Calculated properties

At the DFT (PBE) level, LaSb2As3 in P-6m2 (+0.75% (10-10) biaxial strain) shows a volume of 27.1 A^3/atom.

At the PET-OMat-S (machine-learned potential) level, Ga5P3As2 in R3m (remark: without LO-TO splitting) shows a highest optical phonon frequency at Γ of 363 cm^-1.

According to DFT (PBE), CrTi2TaC4 in Cmmm (uniaxial [001] strain of -1%) has a volume of 10.0 A^3/atom.

According to PBE+D3(BJ), In3GaTe2Se2 in Cm (remark: doubtful: the gap is so narrow that the bands may be inverted) has a hole effective mass mh* harmonically averaged over directions of 0.121 m_e.

At the DFT (PBEsol) level, MnFe2Pd3Ni6 in Pm (uniaxial [001] strain of +0.75%) shows a D(E) averaged from about 0.4 eV below to about 0.4 eV above EF of 0.780 states/eV per atom, a spin polarization ratio near the Fermi energy of -40.92 %, a maximum site-projected spin moment of 3.444 μB, an E_strain of 0.428 meV atom⁻¹ and a longitudinal stress in uniaxial tension (+) or compression (−) of 1.534 GPa.

At the PBE+U+D3(BJ) level, RbCuH2O2 in C2 shows a me* of 0.71 m_e.

According to DFT (r2SCAN), VSnS4 in P3m1 (-2.25% biaxial strain in the (0001) plane) has a computed energy gap of 0.00 eV.

According to PET-OMat-S+D3(BJ) (machine-learned potential), CdSiN2 in R3m has a G_VRH of 61.95 GPa, a Hill-averaged Young's modulus of 162.7 GPa, a c11 of 219.6 GPa, a c12 of 84.90 GPa, a c13 of 88.95 GPa and a c33 of 381.0 GPa.

At the PET-OMAD-S (machine-learned potential) level, Li7NbO6 in R3 shows a B0 of 95 GPa.

At the DFT (PBE) level, Ba2PbSn3O9 in P4/mmm (+3% uniaxial strain along [100]) shows an E_strain of 7.443 meV atom⁻¹ and a longitudinal stress in uniaxial tension (+) or compression (−) of 5.512 GPa.

At the PET-OMAD-S (machine-learned potential) level, Al5NP4 in Imm2 (remark: without LO-TO splitting) shows a highest optical phonon frequency at Γ of 636 cm^-1.

At the PBE0 level, GaB2N2P in Amm2 shows a computed energy gap of 2.27 eV.

According to HSE06@PBE, β-quartz SiO2 (5 GPa) has a computed lowest direct bandgap of 7.680 eV. Experiment gives SiO2 (P42/mnm) at ambient pressure an optical gap of 8.75 eV (single crystal, 290 K, optical absorption threshold).

According to PET-MAD-S 1.6 (machine-learned potential), a nanosheet of Ga2Te2ClI (strained +3% along both in-plane axes) has an E_strain of 9.983 meV atom⁻¹ and a mean in-plane 2D stress (positive = tensile) of 1.182 N/m.

According to DFT (PBEsol), LuTaO4 in P-4m2 has an a of 3.533 Å, a crystallographic density Dx of 10.55 g/cm³ and a mean nearest-neighbour (NN) spacing of 2.068 Å. When LuTaO4 (phase not stated) is measured, the density is 9.75 g/cm³.

At the DFT (PBEsol) level, SnPbGe2 in R3m shows a crystallographic density Dx of 6.509 g/cm³, a mean nearest-neighbour (NN) spacing of 2.678 Å, an a of 4.394 Å, a c lattice constant of 43.14 Å and an average distance from the Pb site to its 4 nearest neighbors of 2.715 Å.

According to PBE+D3(BJ), In4B4As3Sb5 in Pmm2 has a D(E) averaged from about 0.4 eV below to about 0.4 eV above EF of 0.194 states/eV per atom.

According to DFT (PBEsol), Ge7Si in Pmm2 (-1.5% (100) biaxial strain) has a longest Si bond length in the first coordination shell of 2.412 Å and an out-of-plane strain ε⊥ for the (100) orientation of 0.776 %.

According to GFN1-xTB (tight binding), Si3Ge2Sn in P3m1 (+1% (0001) biaxial strain) has an E_strain of 1.976 meV atom⁻¹ and a mean biaxial stress (tension positive) of 1.291 GPa.

At the DFT (r2SCAN) level, SrAl2TiO6 in R32 (at 2.5 GPa) shows a volume of 9.9 A^3/atom.

According to PET-OMat-S (machine-learned potential), Y2Re4SnGeC2 in Amm2 has a B0 of 176 GPa.

According to DFT (PBEsol), BaPbZr2O6 in P4/mmm has a volume of 14.5 A^3/atom.

According to DFT (LDA), TaCrN2 in P4/mmm (+4.5% biaxial strain parallel to (001), zero out-of-plane strain) has a computed energy gap of 0.00 eV.

At the r2SCAN+rVV10 level, PbIn2S2Te2 in R3m (remark: doubtful: it includes the strain energy of another functional's geometry) shows a formation enthalpy of -0.23 eV per atom.

At the DFT (PBEsol) level, SnWO5 in Cc (uniaxial [010] strain of -1%) (remark: doubtful) shows a me* of 1.43 m_e.

At the PET-OMat-S (machine-learned potential) level, FeSi-type RuSi in P213 shows a lowest zone-center optical phonon frequency (negative if imaginary) of 131.5 cm^-1.

According to DFT (PBEsol), Mg4Hf2SiGeN8 in P1 has a computed energy gap of 2.70 eV.

At the DFT (r2SCAN) level, TiCoCu in Imma shows an a of 4.648 Å, a b-axis lattice constant of 4.820 Å, a c lattice constant of 6.693 Å, a crystallographic density Dx of 7.546 g/cm³ and a mean nearest-neighbour (NN) spacing of 2.482 Å.

At the DFT (PBE) level, VO2 in I4/mmm shows a D(E) averaged from about 0.4 eV below to about 0.4 eV above EF of 0.443 states/eV per atom, a spin polarization ratio near the Fermi energy of 65.44 %, a G_VRH of 10.57 GPa, a Hill-averaged Young's modulus of 30.37 GPa, a c11 of 80.68 GPa and a c12 of 73.65 GPa.

At the PET-OMat-S (machine-learned potential) level, CoPdGe in P4/nmm shows a G_VRH of 46.76 GPa, a Hill-averaged Young's modulus of 127.6 GPa, a c11 of 189.4 GPa, a c12 of 121.1 GPa, a c13 of 140.0 GPa and a c33 of 262.4 GPa.

According to DFT (LDA), SnGeO4 in Cmmm (uniaxial [100] strain of +1.5%) has an E_strain of 2.695 meV atom⁻¹ and a longitudinal stress in uniaxial tension (+) or compression (−) of 5.410 GPa.

According to SevenNet-l3i5 (machine-learned potential), Ni9Sn2Sb in I4/mmm (+3% strain along [100], no Poisson relaxation) has an E_strain of 7.678 meV atom⁻¹ and a longitudinal stress in uniaxial tension (+) or compression (−) of 6.130 GPa.